compound & space group & system & method & remark & result & measured \\
\hline
orthorhombic YTa2N4 & Cmcm & compare: mixture & LDA & - & volume in the local-density approximation 11.26 A^3/atom; LDA-calculated formation enthalpy ΔHf at 0 K -1.705 eV/atom & - \\
rock-salt ScS & Fm-3m & compare: structure & LDA & - & volume in the local-density approximation 16.56 A^3/atom; LDA-calculated formation enthalpy ΔHf at 0 K -2.104 eV/atom & volume = 17.23 Å³/atom (diffraction), formation enthalpy = -413 kJ/mol (NaCl type, 298 K) \\
CaAu2 & Imma & compare: elements & LDA & - & volume in the local-density approximation 20.92 A^3/atom; LDA-calculated formation enthalpy ΔHf at 0 K -0.715 eV/atom & volume = 21.88 Å³/atom (diffraction) \\
hexagonal PrPdZn & P-62m & compare: structure & LDA & 4f levels left out & volume in the local-density approximation 19.87 A^3/atom; LDA-calculated formation enthalpy ΔHf at 0 K -0.648 eV/atom & - \\
orthorhombic Ba(BF4)F & Pmn21 & compare: mixture & LDA & - & volume in the local-density approximation 12.59 A^3/atom; LDA-calculated formation enthalpy ΔHf at 0 K -3.629 eV/atom & - \\
cubic TaGe & P213 & compare: mixture & LDA & - & volume in the local-density approximation 16.07 A^3/atom; LDA-calculated formation enthalpy ΔHf at 0 K -0.369 eV/atom & - \\
tetragonal ordered Cd0.5Zn0.5Te & I-42d & compare: elements & LDA & - & volume in the local-density approximation 29.73 A^3/atom; LDA-calculated formation enthalpy ΔHf at 0 K -0.376 eV/atom & - \\
tetragonal LaCoSb2 & P4/nmm & compare: mixture & LDA & - & volume in the local-density approximation 22.87 A^3/atom; LDA-calculated formation enthalpy ΔHf at 0 K -0.700 eV/atom; maximum atomic moment m_max within the LDA 0.71 μB & - \\
PtAg6 & R-3m & compare: mixture & LDA & - & volume in the local-density approximation 15.85 A^3/atom; LDA-calculated formation enthalpy ΔHf at 0 K 0.041 eV/atom & - \\
monoclinic Nb6C5 & C2/m & compare: mixture & LDA & - & volume in the local-density approximation 11.76 A^3/atom; LDA-calculated formation enthalpy ΔHf at 0 K -0.692 eV/atom & volume = 12.00 Å³/atom (diffraction) \\
tetragonal Zr4TaAl3 & I4/mcm & compare: elements & LDA & - & volume in the local-density approximation 18.81 A^3/atom; LDA-calculated formation enthalpy ΔHf at 0 K -0.356 eV/atom; maximum atomic moment m_max within the LDA 0.00 μB & - \\
NiSi2 & Fm-3m & compare: elements & LDA & - & volume in the local-density approximation 12.75 A^3/atom; LDA-calculated formation enthalpy ΔHf at 0 K -0.468 eV/atom & volume = 13.17 Å³/atom (diffraction), formation enthalpy = -20.7 kcal/mol (CaF2 type) \\
monoclinic CaZrGe2O7 & C2 & compare: mixture & LDA & - & volume in the local-density approximation 12.97 A^3/atom; LDA-calculated formation enthalpy ΔHf at 0 K -2.772 eV/atom & - \\
cubic Pd3Se4 & Fd-3m & compare: mixture & LDA & - & volume in the local-density approximation 19.87 A^3/atom; LDA-calculated formation enthalpy ΔHf at 0 K -0.319 eV/atom & - \\
trigonal Ru15InB24 & P3m1 & compare: mixture & LDA & - & volume in the local-density approximation 9.24 A^3/atom; LDA-calculated formation enthalpy ΔHf at 0 K -0.228 eV/atom & - \\
orthorhombic CaNb3O6 & Immm & compare: elements & LDA & - & volume in the local-density approximation 11.66 A^3/atom; LDA-calculated formation enthalpy ΔHf at 0 K -2.994 eV/atom; maximum atomic moment m_max within the LDA 0.00 μB & - \\
orthorhombic V4SiC2 & Cmcm & compare: mixture & LDA & - & volume in the local-density approximation 10.43 A^3/atom; LDA-calculated formation enthalpy ΔHf at 0 K -0.620 eV/atom & - \\
TiGeSi & Cmcm & compare: mixture & LDA & - & volume in the local-density approximation 14.44 A^3/atom; LDA-calculated formation enthalpy ΔHf at 0 K -0.596 eV/atom & - \\
Sr2IrO4 & I41/acd & compare: mixture & LDA & - & volume in the local-density approximation 13.20 A^3/atom; LDA-calculated formation enthalpy ΔHf at 0 K -2.337 eV/atom; maximum atomic moment m_max within the LDA 0.00 μB & volume = 13.89 Å³/atom (diffraction) \\
rhombohedral CaTaN2 & R-3m & compare: mixture & LDA & - & volume in the local-density approximation 11.51 A^3/atom; LDA-calculated formation enthalpy ΔHf at 0 K -1.630 eV/atom & formation enthalpy = -643.7 kJ/mol (powder, high-temperature oxide melt drop solution calorimetry) \\